r2SCAN meta-GGA run on monoclinic Cu2AgCsS2 [C2/m] finished: calculated minimum direct band gap = 2.12 eV
HSE06 hybrid DFT run on Y2WO6 [P-421m] finished: calculated minimum direct band gap = 4.68 eV
r2SCAN meta-GGA run on rhombohedral Al6C3N2 [R-3m] finished: calculated minimum direct band gap = 2.74 eV
HSE06 hybrid DFT run on orthorhombic tribarium diphosphide [Pnma] finished: calculated minimum direct band gap = 1.12 eV
HSE06 hybrid DFT run on cubic barium aluminum tantalate [Fm-3m] finished: calculated minimum direct band gap = 5.18 eV
HSE06 hybrid DFT run on tetragonal ThNAt [P4/nmm] finished: calculated minimum direct band gap = 3.57 eV
r2SCAN meta-GGA run on rhombohedral barium zirconium borate [R-3] finished: calculated minimum direct band gap = 4.88 eV
r2SCAN meta-GGA run on orthorhombic Cu2AgPS4 [Pmn21] finished: calculated minimum direct band gap = 1.67 eV
HSE06 hybrid DFT run on triclinic ZrSiS4 [P-1] finished: calculated minimum direct band gap = 2.82 eV
HSE06 hybrid DFT run on T-yttrium orthotantalate [I41/a] finished: calculated minimum direct band gap = 6.36 eV [observed: YTaO4 (C2/c): band gap 5.0 eV (transmittance)]
HSE06 hybrid DFT run on tetragonal Bi2LuO4Cl [P4/mmm] finished: calculated minimum direct band gap = 2.77 eV
HSE06 hybrid DFT run on triclinic Rb2H2TeO5 [P-1] finished: calculated minimum direct band gap = 4.65 eV
HSE06 hybrid DFT run on orthorhombic Ga4SbAs3 [Pmn21] finished: calculated minimum direct band gap = 1.12 eV [observed: GaAs0.75Sb0.25 (alloy, F-43m): band gap 1.08 eV (film, 300 K, photoemission)]
HSE06 hybrid DFT run on trigonal ZrGaSbO6 [P312] finished: calculated minimum direct band gap = 5.33 eV
HSE06 hybrid DFT run on Rb4TiO4 [P-421c] finished: calculated minimum direct band gap = 4.67 eV
HSE06 hybrid DFT run on tetragonal lead hafnium oxide [I4/m] finished: calculated minimum direct band gap = 3.42 eV [observed: PbHfO3 (perovskite, Pbam): band gap 3.4 eV (optical measurement)]
HSE06 hybrid DFT run on monoclinic CdBiO2Cl [P21/m] finished: calculated minimum direct band gap = 4.17 eV
HSE06 hybrid DFT run on alpha-mercury(I) molybdate [C2/c] finished: calculated minimum direct band gap = 2.56 eV
HSE06 hybrid DFT run on Cs3AcAsO3(AsO4) [P3m1] finished: calculated minimum direct band gap = 5.26 eV
HSE06 hybrid DFT run on cubic K2Ge2O3 [I213] finished: calculated minimum direct band gap = 2.51 eV
r2SCAN+rVV10 run on orthorhombic scandium oxide hydroxide [Cmc21] finished: calculated minimum direct band gap = 4.99 eV
r2SCAN meta-GGA run on trigonal La4Sr3O9 [P-3m1] finished: calculated minimum direct band gap = 4.16 eV
HSE06 hybrid DFT run on Sc2CI2 [R-3m] finished: calculated minimum direct band gap = 1.93 eV
HSE06 hybrid DFT run on pyrochlore TaTlO3 finished: calculated minimum direct band gap = 1.97 eV
HSE06 hybrid DFT run on rhombohedral CaSr2TeO6 [R-3] finished: calculated minimum direct band gap = 5.59 eV
r2SCAN meta-GGA run on rhombohedral magnesium gallium oxide [R3m] finished: calculated minimum direct band gap = 3.54 eV
HSE06 hybrid DFT run on monoclinic thorium tritelluride [P21/m] finished: calculated minimum direct band gap = 1.11 eV
HSE06 hybrid DFT run on orthorhombic InLuBaO4 [Pnma] finished: calculated minimum direct band gap = 4.60 eV
HSE06 hybrid DFT run on trigonal sodium hexachloroplumbate(IV) [P-31m] finished: calculated minimum direct band gap = 2.33 eV
r2SCAN+rVV10 run on CaCoN [P42/mmc] finished: calculated minimum direct band gap = 0.15 eV
HSE06 hybrid DFT run on tetragonal In2BaGeTe6 [I422] finished: calculated minimum direct band gap = 1.31 eV
HSE06 hybrid DFT run on trigonal barium zinc oxide [P3121] finished: calculated minimum direct band gap = 3.96 eV